DFT results

Compound, Symmetry, System, Functional, Result, expt.
beta-SeO2, Pmc21, -0.8% biaxial strain in the (001) plane, HSE06+D3(BJ), mean atomic volume 14 Å^3/atom, "unstrained SeO2 (P42/mbc): volume 14.58 Å³/atom (139 K, diffraction)"
BiTeF, "P6_3mc, hexagonal", -, PET-MAD-S 1.6 (machine-learned potential), Hill-averaged shear modulus G_H 9.80 GPa; E_Hill 26.08 GPa; C11 74.43 GPa; C12 27.74 GPa; C13 12.25 GPa; C33 23.02 GPa, -